At the r²SCAN level, Hg3PI3 [#6] shows a theoretical electronic band gap of 1.06 eV.
At the SevenNet-l3i5 (machine-learned potential) level, ScPdSb2 [#129] shows a ΔEf of -0.66 eV atom⁻¹.
According to LDA, a sheet of Hf4ZrSe10 (+0.75% biaxial strain in its plane) has an ionization potential of 5.89 eV.
According to HSE06+D3, C6H10N4O [#2] (under an applied pressure of 1 GPa) has a mass per unit volume of 1.388 g/cm³, an average nearest-neighbor distance of 1.116 Å, a minimum distance from N to its nearest neighbors of 1.011 Å, a longest N bond length in the first coordination shell of 1.163 Å and a (V − V0)/V0 of -12.00 %.
According to GGA-PBEsol, MgCd3Se3Te [#25] (lattice parameters set to MgPb3Se3Te values) (remark: doubtful: a control may not isolate what it is meant to, or may not be quite as described) has a density of electronic states g(E) within roughly 0.2 eV on either side of the Fermi level of 0.152 states/eV per atom.
At the GGA-PBEsol level, In2Au4SbAs [#139] shows a ΔEf of -0.05 eV atom⁻¹.
According to rev-vdW-DF2, HfO3 [Cmcm] (-0.5% biaxial strain in the (010) plane) has a median of the optical transition energies of 9.160 eV, an energy difference ΔE with respect to the unstrained lattice of 0.727 meV per atom and a direction-averaged in-plane stress σip (positive for tension) of -1.672 GPa.
At the PET-MAD-S 1.6 (machine-learned potential) level, B5N4As [Imm2] shows an atomic volume of 7.1 Å^3/atom.
At the optPBE-vdW level, Sr2LaO3F [#129] (remark: doubtful) shows a hole eff. mass (directional harmonic avg.) of 1.297 m_0.
At the GGA-PBEsol level, zinc-blende CdS [F-43m] (+2.25% shear strain between [110] and [001]) shows an electron effective mass m* of 0.11 m_0. In the lab, unstrained CdS (P63mc) shows an electron mass of 0.2 m_e (300 K).
At the LDA level, CTe2 [#60] (under an applied pressure of 2 GPa) shows an atomic volume of 25.4 Å^3/atom.
At the PET-OMat-S (machine-learned potential) level, Co2Pd2Si [#65] shows a bulk modulus B0 of 155 GPa.
According to r²SCAN, defect chalcopyrite HgGa2Se4 has an atomic volume of 26.2 Å^3/atom.
According to GGA-PBEsol, Ir3Pt4Cu [P4/mmm] has an atomic volume of 14.2 Å^3/atom.
According to BLYP, SrPbF6 [#148] (remark: doubtful: it includes the strain energy of another functional's geometry) has a ΔEf of -2.78 eV atom⁻¹.
At the HSE level, Sc2IrCrO8 [#65] shows a net spin moment of 0.25 Bohr magnetons per atom.
According to GGA-PBEsol, Cd3BeS2Te2 [Pmm2] has a lowest q = 0 optical phonon frequency ν_opt (minus sign if imaginary) of 29.02 cm^-1.
According to PBEsol+D3, CaF2 [#194] (under an applied pressure of 12 GPa) has an atomic volume of 10.3 Å^3/atom. Experimentally, CaF2 (Fm-3m) at ambient pressure has a volume of 13.59 Å³/atom (diffraction).
According to PET-OMAD-S+D3(BJ) (machine-learned potential), Mg4WTe3O16 [#5] has an atomic volume of 11.1 Å^3/atom.
At the TPSS level, Ga6NP4As [#156] (remark: doubtful: it includes the strain energy of another functional's geometry) shows a ΔEf of -0.27 eV atom⁻¹.
At the rMS-RPBEl level, BaSb3 [#14] shows a photon energy at which the absorption coefficient reaches 10 μm⁻¹ of 1.015 eV, a reflectivity R(λ = 589 nm) of 46.98 %, a n(589 nm) of 3.593, an extinction coefficient k at 589 nm of 2.452, a n(193 nm) of 0.855 and an extinction coefficient k at 193 nm of 1.904.
At the GGA-PBEsol level, Gd4Fe3CoSi4 [#121] shows a mass per unit volume of 7.739 g/cm³, an average nearest-neighbor distance of 2.495 Å, a cell parameter a of 5.613 Å, a c-axis lattice parameter of 13.18 Å and an average distance from the Co site to its 4 nearest neighbors of 2.311 Å.
According to B3PW91, CaFeOTe [#11] has a theoretical electronic band gap of 2.87 eV.
According to r²SCAN, In4Cd3 [#166] (under an applied pressure of 3 GPa) has an atomic volume of 23.6 Å^3/atom.
At the optB88-vdW level, Mg2N [#166] (remark: doubtful: it includes the strain energy of another functional's geometry) shows a ΔEf of -0.69 eV atom⁻¹.
At the PET-OMAD-S (machine-learned potential) level, Ag3TlGa2Te6 [#82] shows an atomic volume of 31.4 Å^3/atom.
According to SevenNet-0 (machine-learned potential), Cd7HgS6Se2 [#156] has a ΔEf of -0.58 eV atom⁻¹.
According to LDA, CuInSn6 [#148] has an atomic volume of 24.8 Å^3/atom.
At the rev-vdW-DF2 level, SnSe [#186] shows an atomic volume of 29.1 Å^3/atom. Experiment gives SnSe (Fm-3m) a volume of 27.27 Å³/atom (diffraction).
According to PET-OMat-S (machine-learned potential), Cr2PdCu [#123] has a ΔEf of 0.22 eV atom⁻¹.
At the evGW0@r²SCAN level, SeO2 [#135] (under uniaxial strain of -3.6% in the [100] direction) shows a theoretical min. direct gap of 5.779 eV and a median of the optical transition energies of 9.276 eV.
According to GGA-PBEsol, AgSnTlS3 [#63] has a theoretical electronic band gap of 0.00 eV.